At the r2SCAN level, La3FeAl2O9 (Cmmm) (+3% biaxial strain in the (001) plane) shows a magnetic moment of 0.33 μB/atom.
According to PET-OMat-S+D3(BJ) (machine-learned potential), ZnSiN2 (zinc silicon nitride) (R3m, rhombohedral) (+2.4% biaxial strain parallel to (0001), zero out-of-plane strain) (remark: without LO-TO splitting) has a maximum zone-center phonon frequency (no LO-TO splitting) of 975 cm⁻¹.
At the LDA level, LaYO3 (P-3m1) (+3.6% biaxial strain in the (0001) plane, other dimensions held) shows a calculated E_g^dir of 3.573 eV.
At the PBE level, an atomically thin sheet of ordered AlTe0.5Se0.5 (in the Ga2TeSe lattice) shows a calculated VBM–CBM gap of 1.79 eV.
According to PBEsol, PbSiC2 (P3m1, trigonal) (P3m1 atomic arrangement with 38% mixed pairs) (remark: doubtful: it includes the strain energy of another functional's geometry) has an E_form of 0.83 eV/atom.
At the PBE level, B4N2AsP (P1, triclinic) shows a density of states within about 0.2 eV of the Fermi energy of 0.125 states/eV per atom.
At the PET-OMAD-S (machine-learned potential) level, TiAlSnLaO6 (F-43m, cubic) (-3.6% strain along [001], no Poisson relaxation) shows an E_strain of 15.73 meV/atom and an axial stress under uniaxial loading (tensile positive) of -12.93 GPa.
According to PBEsol, NbTaO5 (C2/m, monoclinic) (2 GPa) has a volume of 13.7 Å3/atom.
At the SevenNet-0 (machine-learned potential) level, RuZrSr2O6 (C2/m, monoclinic) (uniaxial strain ∥ [001]: -2.4%) shows a volume of 13.4 Å3/atom.
At the PBE level, BiFeLa2O6 (R-3, rhombohedral) (remark: not the ground state) shows a magnetic moment of 0.50 μB/atom.
According to PET-OMAD-S+D3(BJ) (machine-learned potential), ZrCl4 (zirconium tetrachloride) (P2/c, monoclinic) has a volume of 25.6 Å3/atom. Measurements on it find a volume of 27.82 Å³/atom (diffraction).
At the PET-OMat-S (machine-learned potential) level, SnFCl (P4/nmm) (remark: without LO-TO splitting) shows a maximum zone-center phonon frequency (no LO-TO splitting) of 275 cm⁻¹.
According to GFN1-xTB (tight binding), ordered Sn0.125Si0.875 (Pm, monoclinic) has a volume of 23.0 Å3/atom.
At the r2SCAN level, Sc2O3 (scandium oxide) (R-3c, rhombohedral) (uniaxial strain ∥ [1-100]: -1%) shows an E_strain of 0.874 meV/atom and an axial stress under uniaxial loading (tensile positive) of -2.399 GPa.
At the PBE level, beta-germanium nitride shows a calculated E_g^dir of 1.751 eV.
At the SevenNet-l3i5 (machine-learned potential) level, L12 Rh3Hf shows a lowest q = 0 optical phonon frequency ν_opt (minus sign if imaginary) of 93.61 cm⁻¹.
According to MACE-MPA-0 (machine-learned potential), SnHfSr2O6 (C2/m, monoclinic) has a compression modulus of 150 GPa.
According to GW (G0W0@PBE), 2H-aluminum nitride (uniaxial strain ∥ [11-20]: +1.2%) has a calculated E_g^dir of 5.398 eV. Experimentally, unstrained AlN (2H, P63mc) has a band gap of 6.2 eV (300 K).
At the PBE0@PBE level, an atomically thin sheet of SnI2 (tin(II) iodide) shows an E_vac − E_VBM of 6.80 eV.
At the PBEsol level, NbTiN2 (C2) shows a density of states within about 0.4 eV of the Fermi energy of 0.426 states/eV per atom.
At the r2SCAN level, AlInO3 (R3c, rhombohedral) shows a volume of 10.2 Å3/atom.
At the PBEsol level, CoRu5NbTa (Immm, orthorhombic) (uniaxial strain ∥ [100]: -1.5%) shows a density of states within about 0.2 eV of the Fermi energy of 1.144 states/eV per atom.
At the PET-MAD-S 1.6 (machine-learned potential) level, TiNb2C3 (P-3m1, trigonal) shows a volume of 10.9 Å3/atom.
At the SevenNet-0 (machine-learned potential) level, Ga2ScYO6 (P21/c, monoclinic) (-1% (001) biaxial strain) shows an E_strain of 1.798 meV/atom and a mean biaxial stress (tension positive) of -2.363 GPa.